We ran GW (G0W0 from PBE) on zinc-blende AlP (F-43m) (on the lattice of GaP) and found that its computed VBM–CBM gap is 2.38 eV. In the lab, unstrained AlP (F-43m) shows a band gap of 2.45 eV (300 K, indirect).

We ran PET-MAD-S 1.6 (machine-learned potential) on cubic double perovskite Ba2CaMoO6 and found that its atomic volume is 14.7 Å³/atom. As measured, Ba2CaMoO6 (Fm-3m) has a volume of 14.71 Å³/atom (diffraction).

We ran PBE+D3(BJ) on CrI2 (P2_1, monoclinic) (+4.5% biaxial strain in the (010) plane) and found that its average electron effective mass is 1.08 m_e.

We ran LDA on Mn2AsCl (P4mm, tetragonal) (-1.2% biaxial strain in the (001) plane) and found that its computed VBM–CBM gap is 0.00 eV.

When KBa4Sb3O (I4/mcm, tetragonal) (-2.25% biaxial strain in the (010) plane, other dimensions held) is calculated with r²SCAN, the elastic strain energy is 8.077 meV/atom and the average in-plane stress (tensile positive) is -1.659 GPa.

We ran LDA on PbRuO3 (Pm-3m, cubic) and found that its average DOS within approximately ±0.2 eV of the Fermi level is 0.726 states/eV per atom, its electron spin polarization in an energy window around E_F is 2.84 % and its largest local spin magnetic moment μ_spin is 0.844 Bohr magnetons.

When InAlO3 (R32, rhombohedral) (on the lattice of GaAlO3) is calculated with PBEsol, the average nearest-neighbor distance is 1.874 angstrom and the mean distance d_avg of the 6 nearest atoms from the In site is 2.079 angstrom.

When Ag4AlGa3O8 (P-3m1, trigonal) is calculated with MACE-MPA-0 (machine-learned potential), the VRH shear modulus G is 58.72 GPa, the VRH Young's modulus is 155.0 GPa, the stiffness matrix element C11 is 229.7 GPa, the stiffness matrix element C12 is 84.90 GPa, the stiffness matrix element C13 is 67.61 GPa and the stiffness matrix element C33 is 425.2 GPa.

We ran PBE on Zr3Nb2O10 (C2/m, monoclinic) (-2.4% uniaxial strain along [100]) (remark: doubtful: the average over energy may be far from the value at the Fermi level itself, and can even change the other way) and found that its average DOS within approximately ±0.4 eV of the Fermi level is 0.476 states/eV per atom.

We ran PBE on La2Ni3Si2 (P2_1/c, monoclinic) and found that its atomic volume is 18.6 Å³/atom. Measurements on La2Ni3Si2 (P21/c) find a volume of 18.65 Å³/atom (293 K, diffraction).

We ran PBE on Ag3CuIn2Sn2 (Pm, monoclinic) (+1.6% biaxial strain in the (100) plane) and found that its first-shell Sn bond distance (max.) is 3.766 angstrom and its relative change in the (100) interplanar spacing is -2.024 %.

When ordered ZnS0.5Se0.5 (P3m1, trigonal) (+4.5% biaxial strain in the (0001) plane) is calculated with PBEsol, the lowest zone-centre optic mode frequency (negative when imaginary) is 33.18 cm-1.

We ran r²SCAN on SrCaHf2O6 (I-42m, tetragonal) (remark: doubtful) and found that its hole effective mass (harmonic mean over directions) is 0.925 m_e.

When γ-MgH2 (Pbcn) (started as Pca21) is calculated with HSE06, the computed min. direct gap is 4.893 eV.

We ran HSEsol on a sheet of InGaSe2 and found that its computed VBM–CBM gap is 2.12 eV.

When Fe2Ni (P-3m1) (-2.4% biaxial strain in the (0001) plane) is calculated with LDA, the average DOS within approximately ±0.2 eV of the Fermi level is 1.227 states/eV per atom, the mean magnitude of the group velocity on the Fermi surface is 2.682 10⁵ m/s, the electron spin polarization in an energy window around E_F is -73.22 % and the largest local spin magnetic moment μ_spin is 2.615 Bohr magnetons.

When ZrW2TaSi4 (Pm) is calculated with PBE (remark: doubtful: it includes the strain energy of another functional's geometry), the E_form is -0.27 eV/atom.

We ran r²SCAN on GaAl5P3As3 (P3m1, trigonal) and found that its hole effective mass (harmonic mean over directions) is 0.313 m_e.

When La2NiTiO6 (P4/mmm) is calculated with SevenNet-l3i5 (machine-learned potential), the atomic volume is 12.2 Å³/atom.

We ran PET-OMAD-S (machine-learned potential) on K2Be2AsBi (P-6m2, hexagonal) and found that its VRH shear modulus G is 24.32 GPa, its VRH Young's modulus is 58.61 GPa, its stiffness matrix element C11 is 98.64 GPa, its stiffness matrix element C12 is 25.83 GPa, its stiffness matrix element C13 is 7.95 GPa and its stiffness matrix element C33 is 45.19 GPa.

We ran r²SCAN+rVV10 on BaLaAlO4 (I4mm, tetragonal) (on the lattice of SrLaAlO4) and found that its computed VBM–CBM gap is 2.90 eV.

When Li2P3 (C2/m, monoclinic) (at 6 GPa) is calculated with PBE+D3(BJ), the atomic volume is 16.0 Å³/atom.

When Sn4C3Ge (P3m1, trigonal) (-2.4% biaxial strain in the (11-20) plane) is calculated with rev-vdW-DF2, the average DOS within approximately ±0.2 eV of the Fermi level is 0.193 states/eV per atom, the elastic strain energy is 11.38 meV/atom and the average in-plane stress (tensile positive) is -3.895 GPa.

When Cd2Bi (Fmmm, orthorhombic) is calculated with r²SCAN (remark: doubtful: it includes the strain energy of another functional's geometry), the ΔE (vs. P6/mmm phase) is -38.84 meV/atom.